As measured, unstrained Na2Al2As3 (P21/c) has a volume of 22.70 Å³/atom (diffraction). PET-MAD-S 1.6 (machine-learned potential) predicts that Na2Al2As3 in P2_1/c (-1.2% biaxial strain in the (010) plane) has a V/N of 22.4 A^3/atom.